Simulation summary

Within DD-RSH-CAM with spin-orbit coupling, HgMgSi2As4 in No. 82 is found to have a calculated band gap of 1.56 eV.

Within r2SCANh, scheelite-type BaWO4 in I41/a is found to have a calculated band gap of 6.17 eV.

Within r2SCAN, Rb2Cs2Se in No. 166 is found to have a calculated band gap of 0.00 eV.

In experiments on BeTe (zincblende, F-43m), the band gap is 2.7 eV. BeTe in No. 186 was studied in DD-r2SCANH with spin-orbit coupling, where its calculated band gap equals 2.94 eV.

AlBePTe in No. 160 was studied in HSE06, where its calculated band gap equals 1.90 eV.

Na3Li2SbO5 in C2/m was studied in HSE06, where its calculated band gap equals 4.02 eV.

Y3NaSe4 in No. 65 was studied in r2SCAN, where its calculated band gap equals 0.00 eV.

Li2WN2 in R3m was studied in HSE06, where its calculated band gap equals 0.00 eV.

Ge5As4P25 in No. 2 was studied in r2SCAN+rVV10, where its calculated band gap equals 0.39 eV.

Sn2Be3P4Se in No. 1 was studied in DD-r2SCANH with spin-orbit coupling, where its calculated band gap equals 1.90 eV.

Experiment gives NbAgO3 (phase not stated) a band gap of 2.7 eV. Within r2SCAN+rVV10, NbAgO3 in No. 161 is found to have a calculated band gap of 2.30 eV.

Within r2SCAN, Mo2Ti3Ge3 in No. 193 is found to have a calculated band gap of 0.00 eV.

Si3C2S2 in No. 115 was studied in HSE06, where its calculated band gap equals 0.65 eV.

Within HSE06, ZnKH3 in No. 62 is found to have a calculated band gap of 4.71 eV.

Sc2ErLaO6 in No. 26 was studied in r2SCAN (remark: 4f levels left out), where its calculated band gap equals 4.77 eV.

Within HSE06, Y3Gd4LaO8Te2F4 in No. 99 is found to have a calculated band gap of 2.05 eV.

Tc2Mo in No. 164 was studied in r2SCAN+rVV10, where its calculated band gap equals 0.00 eV.

ZnMg4S5 in No. 156 was studied in HSE06, where its calculated band gap equals 2.61 eV.

Al4GeSiTe2 in No. 8 was studied in HSE06, where its calculated band gap equals 0.64 eV.

Within HSE06, Li3Zr4Ni4In3Pb in R3m is found to have a calculated band gap of 0.69 eV.

Within r2SCAN, Ga5PtCo4 in No. 166 is found to have a calculated band gap of 0.00 eV.

Ag2LiSbSeS3 in No. 14 was studied in HSE06, where its calculated band gap equals 1.84 eV.

Within r2SCAN, NbBaTlO4 in No. 19 is found to have a calculated band gap of 4.08 eV.

Zn2Ti3O8 in P-1 was studied in PBE0, where its calculated band gap equals 5.50 eV.